{"formula": "BiSb₃Te₆", "sg": "No. 12", "xc": "hybrid DFT (HSE06)", "calculated E_gap [eV]": 0.22, "measured": "BiSb3Te6 (alloy, R-3m): band gap = 0.17 eV (FTIR absorption edge)"}
{"formula": "ordered Al₀.₅Ga₁.₅O₃", "sg": "No. 8", "case": "-1% biaxial strain in the (010) plane", "xc": "PBE0@PBE", "calculated E_gap [eV]": 5.33, "measured": "Al0.5Ga1.5O3 (alloy, monoclinic beta, C2/m): band gap = 5.15 eV (film, XPS energy loss onset)"}
{"formula": "WSiGe", "sg": "No. 153", "case": "+1.5% uniaxial strain along [0001], other dimensions held", "xc": "PBE0", "calculated E_gap [eV]": 1.03}
{"formula": "Na₅NF₂", "sg": "No. 123", "case": "at 12 GPa", "xc": "DFT (LDA)", "calculated E_gap [eV]": 0.00}
{"formula": "Sr₂SnTiO₆", "sg": "No. 123", "xc": "DFT (r2SCAN)", "calculated E_gap [eV]": 2.34}
{"formula": "PbZn2PSb", "sg": "P4mm", "case": "at 1 GPa", "xc": "PW91", "calculated E_gap [eV]": 0.00}
{"formula": "MgZnO2", "sg": "P4/mmm", "case": "-0.75% biaxial strain in the (001) plane", "xc": "HSE06@PBE", "calculated E_gap [eV]": 3.59, "measured": "MgZnO2 (alloy, P63mc): band gap = 4.5 eV (film)"}
{"formula": "Y₂OTe₂", "sg": "No. 187", "case": "-2% uniaxial strain along [0001]", "xc": "GW (G0W0@PBE)", "calculated E_gap [eV]": 1.32}
{"formula": "WSbI", "sg": "No. 187", "case": "at 4.5 GPa", "xc": "DFT (r2SCAN)", "calculated E_gap [eV]": 0.00}
{"formula": "ordered Si₀.₂₅Ge₀.₇₅O₂", "sg": "No. 5", "xc": "HSE06@PBE", "calculated E_gap [eV]": 5.48}
{"formula": "La₂GaAlO₆", "sg": "No. 123", "case": "at 7.5 GPa", "xc": "GW (G0W0@PBE)", "calculated E_gap [eV]": 4.76}
{"formula": "YSbO₄", "sg": "No. 141", "xc": "DFT (PBEsol)", "calculated E_gap [eV]": 2.32}